Computed values

1. CsBaNb2S6 in #164: r²SCAN net moment 0.00 μB per atom
2. HfTeS in #156: r²SCAN net moment 0.00 μB per atom
3. copper aluminum disulfide in #156: r2SCAN+rVV10 net moment 0.00 μB per atom
4. pyrochlore Lu2V2O7 in #227: HSE net moment 0.18 μB per atom [expt.: net moment = 0.176 μB/atom (at 5 K, by magnetisation measurements, on a polycrystal)]
5. Na4CuAgAs2 in #12: r²SCAN net moment 0.00 μB per atom
6. CuNiO2 in #141: r2SCAN+U net moment 0.00 μB per atom
7. MgAu2In in #225: GGA-PBE net moment 0.00 μB per atom
8. LuNi4In in F-43m: GGA-PBE net moment 0.00 μB per atom